HfZrN2I2 (space group R3m), 2D sheet, 2L
functional: PBE+D3(BJ)
average nearest-neighbor distance: 2.451 angstrom
thickness between the outermost atoms: 17.36 angstrom
average spacing between adjacent layers: 10.41 angstrom

indium gallium aluminum arsenide In3GaAl2As6 (space group P3m1), Bi substitutional on In (site 3 of 3), 1 of 9 replaced
functional: PBEsol
remark: doubtful
cell spin magnetic moment: 0.222 Bohr magnetons
maximum spin magnetic moment on a single atom: 0.028 Bohr magnetons

cobalt nickel bromide CoNiBr4 (space group C2/m)
functional: LDA
net magnetic moment μ: 0.81 μ_B/atom

Janus SnSSe, 2D sheet, 2L
functional: LDA
remark: doubtful
E_vac − E_CBM: 5.41 eV

HgMg3Zn2S4Se2 (space group Cm)
functional: r²SCAN+D4
calculated bandgap energy: 1.79 eV

W2S3Se (space group P2/m), 2D sheet, 1 ML
functional: LDA
remark: doubtful
E_vac − E_CBM: 3.76 eV

titanium molybdenum sulfide TiMoS4 (space group Pm), 2D sheet, 2L
functional: LDA
calculated bandgap energy: 0.00 eV

Cu2InAlO4 (space group C2/m), (010) surface, 7.7 Å film
functional: HSE06
E_vac − E_CBM: 4.12 eV

Zn4Sn2SiGeO12 (space group R3)
functional: PBE+D3
calculated bandgap energy: 1.47 eV

spinel ZnIn2O4 (space group Fd-3m)
functional: PBEsol
K0: 150 GPa

intermetallic Re2Al (space group I4/mmm), Mn substitutional on Re, 1 of 18 replaced
functional: revPBE
electronic density of states near the Fermi level (within about 0.4 eV): 0.452 states/eV per atom

Hf3MoW2N6 (space group P3)
functional: MACE-MPA-0 (machine-learned potential)
isotropic shear modulus μ (Hill approximation): 41.98 GPa
E_VRH: 119.3 GPa
max. Γ phonon freq. (computed cell): 520.1 cm-1
HfWN2–HfMoN2 mixing energy (P-6 endmembers as reference): -3.733 meV/atom
Poisson's ratio (Hill): 0.421

MoSSe (space group P-3m1)
functional: PBE+D3(BJ)
average volume per atom: 18.4 Å^3/atom

GaS (space group R-3m), sheet, 2 layers
functional: LDA
ionization potential: 5.96 eV
measured: GaS (P63/mmc): ionisation energy 6.5 eV (ultraviolet photoemission in ultrahigh vacuum)

intermetallic MnFe3 (space group P4/mmm), neutral Fe vacancy (next to 8 Fe), 32-atom supercell
functional: vdW-DF-cx
electronic density of states near the Fermi level (within about 0.4 eV): 1.315 states/eV per atom
spin polarization near the Fermi level: 40.92 %
cell spin magnetic moment: 54.2 Bohr magnetons
maximum spin magnetic moment on a single atom: 2.035 Bohr magnetons

chromium tantalum telluride CrTaTe4 (space group Pmn2_1), 2D sheet, 2L
functional: r²SCAN+rVV10
net magnetic moment μ: 0.49 μ_B/atom